DFT results

* ordered AlP0.2As0.8 [#8], neutral Al-site vacancy (site 4 of 5), 30-atom cell: DFT (LDA) calculated largest eigenvalue gap in the neighborhood of the Fermi level 0.743 eV, calculated energy gap between occupied and unoccupied states 0.000 eV
* LiMnF3 [R-3]: DFT (PBEsol) calculated largest eigenvalue gap in the neighborhood of the Fermi level 2.725 eV, calculated energy gap between occupied and unoccupied states 2.725 eV
* 1T-HfS2, neutral native S interstitial, under -1% of biaxial strain in the (0001) plane, 27-atom cell: hybrid DFT (HSE06) calculated largest eigenvalue gap in the neighborhood of the Fermi level 1.600 eV, calculated energy gap between occupied and unoccupied states 1.600 eV [observed: undoped HfS2 (P-3m1): band gap 1.96 eV]
* W2Se3Te [P3m1]: PBE0@PBE calculated largest eigenvalue gap in the neighborhood of the Fermi level 1.947 eV, calculated energy gap between occupied and unoccupied states 1.947 eV
* ordered W0.75Mo0.25S1.25Se0.75 [#8], neutral S-site vacancy (site 5 of 5), 24-atom cell: hybrid DFT (HSE06) calculated largest eigenvalue gap in the neighborhood of the Fermi level 0.772 eV, calculated energy gap between occupied and unoccupied states 0.772 eV
* MnO2 [#102], N incorporated on the O sublattice, 1 in 24: DFT (PBE) calculated largest eigenvalue gap in the neighborhood of the Fermi level 0.268 eV, calculated energy gap between occupied and unoccupied states 0.268 eV [observed: undoped MnO2 (P42/mnm): band gap 0.26 eV (powder)]
* ZrPtS4 [#156]: r²SCAN+rVV10 calculated largest eigenvalue gap in the neighborhood of the Fermi level 0.604 eV, calculated energy gap between occupied and unoccupied states 0.604 eV
* K2CaC2O6 [R-3m], Sr substituting for K, 25% Sr: HSE06@PBE calculated largest eigenvalue gap in the neighborhood of the Fermi level 3.232 eV, calculated energy gap between occupied and unoccupied states 1.809 eV, net μ_spin per cell 1 Bohr magnetons, maximum atom-resolved spin moment 0.108 Bohr magnetons
* ordered Ga0.5Al0.5N [#160]: hybrid DFT (HSE06) calculated largest eigenvalue gap in the neighborhood of the Fermi level 3.819 eV, calculated energy gap between occupied and unoccupied states 3.819 eV
* Y2Te2Se, Sb incorporated on the Te sublattice in a sheet, 1 in 14: r²SCAN+D3(BJ)-ATM calculated largest eigenvalue gap in the neighborhood of the Fermi level 0.611 eV, calculated energy gap between occupied and unoccupied states 0.000 eV
* ordered AlTe0.5Se0.5, Bi incorporated on the Te sublattice in a sheet, 1 in 9: PBE+D3(BJ) calculated largest eigenvalue gap in the neighborhood of the Fermi level 1.156 eV, calculated energy gap between occupied and unoccupied states 0.000 eV
* ordered K0.5Na0.5TaO3 [#123], N incorporated on the O sublattice (4-fold site), 1 in 24: hybrid DFT (HSE06) (remark: doubtful) calculated largest eigenvalue gap in the neighborhood of the Fermi level 1.995 eV
* ordered SnGe0.5Si1.5N4 [#6]: HSE06@PBE calculated largest eigenvalue gap in the neighborhood of the Fermi level 3.179 eV, calculated energy gap between occupied and unoccupied states 3.179 eV
* ordered Sn0.5Ge1.5SiN4 [#160], Al incorporated on the Si sublattice (6-fold site), 1 in 4: hybrid DFT (HSE06) calculated largest eigenvalue gap in the neighborhood of the Fermi level 2.962 eV, calculated energy gap between occupied and unoccupied states 0.000 eV, maximum atom-resolved spin moment 0.096 Bohr magnetons
* Cd2MgS3 [#156], As incorporated on the S sublattice (next to 1 Cd and 3 Mg), 1 in 12: mBJ calculated largest eigenvalue gap in the neighborhood of the Fermi level 2.197 eV, calculated energy gap between occupied and unoccupied states 0.000 eV
* ordered Ba0.5Sr0.5TiO3 [#107]: DFT (PBEsol) calculated largest eigenvalue gap in the neighborhood of the Fermi level 1.847 eV, calculated energy gap between occupied and unoccupied states 1.847 eV [observed: Ba0.5Sr0.5TiO3 (alloy, Pm-3m): optical gap 3.05 eV (film, spin-coated at 5500 rpm on Si, annealed at 850 C, Tauc plot from reflectance)]